Calculated properties

At the r2SCAN level, cubic TiRuCoGa (space group F-43m, cubic) (at a pressure of 2 GPa) shows a cell length a of 5.903 Å, a calculated density of 8.962 g cm⁻³, a mean nearest-neighbor separation of 2.556 Å, a smallest first-neighbour distance of gallium of 2.556 Å, a largest Ga–ligand distance in the first coordination shell of 2.556 Å and a relative volume change of -0.885 %.
At the r2SCAN level, rhombohedral HfCoNiSi3 (space group R3m, rhombohedral) ((0001)-plane biaxial strain: -0.5%) shows a cell length a of 3.845 Å, a length of lattice vector c of 20.18 Å, a calculated density of 7.337 g cm⁻³, a mean nearest-neighbor separation of 2.342 Å, a smallest first-neighbour distance of cobalt of 2.334 Å and a largest Co–ligand distance in the first coordination shell of 2.562 Å.
At the HSE06 level, wurtzite-kesterite Ag2ZnSiS4 ([001] axis strained uniaxially by -1%) shows a cell length a of 6.433 Å, a unit-cell parameter b of 6.627 Å, a length of lattice vector c of 10.11 Å, a calculated density of 4.305 g cm⁻³, a mean nearest-neighbor separation of 2.263 Å and a smallest first-neighbour distance of silver of 2.533 Å. Experiment gives unstrained Ag2ZnSiS4 (monoclinic, Pc) a density of 4.366 g/cm³ (calculated from X-ray cell).
According to r2SCAN, tetragonal Au2AgZn (space group P4/mmm, tetragonal) has a cell length a of 2.977 Å, a length of lattice vector c of 7.450 Å, a calculated density of 14.27 g cm⁻³, a mean nearest-neighbor separation of 2.759 Å, a smallest first-neighbour distance of gold of 2.704 Å and a largest Au–ligand distance in the first coordination shell of 2.977 Å.
At the r²SCAN+D3(BJ) level, ZrSn2S2Se4 (space group C2/m) (at 1 GPa) shows a cell length a of 13.86 Å, a unit-cell parameter b of 3.741 Å, a length of lattice vector c of 8.714 Å, a calculated density of 5.362 g cm⁻³, a mean nearest-neighbor separation of 2.632 Å and a smallest first-neighbour distance of zirconium of 2.684 Å.
At the r²SCAN+D3(BJ) level, RaGa2H6 (space group R3m) shows a cell length a of 5.386 Å, a length of lattice vector c of 18.10 Å, a calculated density of 4.069 g cm⁻³ and a mean nearest-neighbor separation of 1.763 Å.
At the HSE06 level, Ruddlesden-Popper Ba2SnO4 (space group I4/mmm, tetragonal) ([001] axis strained uniaxially by -0.5%) shows a cell length a of 4.161 Å, a length of lattice vector c of 13.20 Å, a calculated density of 6.649 g cm⁻³, a mean nearest-neighbor separation of 2.223 Å, a smallest first-neighbour distance of oxygen of 2.055 Å and a largest O–ligand distance in the first coordination shell of 2.081 Å. In experiments on Ba2SnO4 (I4/mmm), the density is 6.4 g/cm³ (nanostructure, experimental, nanocrystalline powder, hydrostatic in toluene). In experiments on unstrained Ba2SnO4 (I4/mmm), a = 4.13, c = 13.27 Å.
At the r2SCAN level, Ca2N2S (space group C2/c) shows a cell length a of 13.71 Å, a unit-cell parameter b of 3.924 Å, a length of lattice vector c of 6.733 Å, a calculated density of 2.676 g cm⁻³, a mean nearest-neighbor separation of 1.992 Å and a cell angle beta (conventional cell) of 106.0 °.
At the r2SCAN level, tetragonal MgY2ScN (space group P4/mmm, tetragonal) shows a cell length a of 4.953 Å, a length of lattice vector c of 4.399 Å, a calculated density of 4.016 g cm⁻³ and a mean nearest-neighbor separation of 2.533 Å.
At the HSE06 level, AuAgCl6 (space group R-3) (-0.5% biaxial strain in the (0001) plane) shows a cell length a of 6.357 Å, a length of lattice vector c of 17.29 Å, a calculated density of 4.262 g cm⁻³, a mean nearest-neighbor separation of 2.386 Å, a smallest first-neighbour distance of silver of 2.729 Å and a largest Ag–ligand distance in the first coordination shell of 2.729 Å.
At the r2SCAN level, Cs2WO2S2 (space group C2/c) (-1.5% biaxial strain in the (001) plane) shows a cell length a of 11.84 Å, a unit-cell parameter b of 7.626 Å, a calculated density of 4.513 g cm⁻³, a mean nearest-neighbor separation of 2.267 Å, a smallest first-neighbour distance of tungsten of 1.759 Å and a largest W–ligand distance in the first coordination shell of 1.759 Å.
At the HSE06 level, rhombohedral InGa6P7 (space group R3m, rhombohedral) ((0001)-plane biaxial strain: -2%) shows a cell length a of 3.828 Å, a length of lattice vector c of 67.80 Å, a calculated density of 4.343 g cm⁻³, a mean nearest-neighbor separation of 2.359 Å, a smallest first-neighbour distance of indium of 2.452 Å and a largest In–ligand distance in the first coordination shell of 2.539 Å.
At the r2SCAN level, cubic NbIr3 (space group Pm-3m, cubic) ([111] axis strained uniaxially by +3%) shows a cell length a of 3.926 Å, a calculated density of 18.39 g cm⁻³, a mean nearest-neighbor separation of 2.743 Å, a smallest first-neighbour distance of niobium of 2.743 Å, a largest Nb–ligand distance in the first coordination shell of 2.808 Å and a mean transverse normal strain of -0.505 %. Experimentally, unstrained NbIr3 (L12, Pm-3m) has a density of 18.8 g/cm³. Experimentally, unstrained NbIr3 (Pm-3m) has a = 3.89 Å (diffraction).
According to r2SCAN, B3P2Sb (space group P3m1) (-1% biaxial strain in the (0001) plane) has a cell length a of 3.349 Å, a length of lattice vector c of 8.339 Å, a calculated density of 4.431 g cm⁻³, a mean nearest-neighbor separation of 1.988 Å, a smallest first-neighbour distance of phosphorus of 1.915 Å and a largest P–ligand distance in the first coordination shell of 2.035 Å.
According to HSE06, tetragonal AgCu2VSe4 (space group P-42m, tetragonal) has a cell length a of 5.697 Å, a length of lattice vector c of 6.166 Å, a calculated density of 4.993 g cm⁻³ and a mean nearest-neighbor separation of 2.386 Å.
At the r2SCAN level, Zr3TaC2N2 (space group R-3m) (-3% biaxial strain in the (0001) plane) shows a cell length a of 3.144 Å, a length of lattice vector c of 32.44 Å, a calculated density of 9.089 g cm⁻³, a mean nearest-neighbor separation of 2.250 Å, a smallest first-neighbour distance of carbon of 2.221 Å and a largest C–ligand distance in the first coordination shell of 2.277 Å.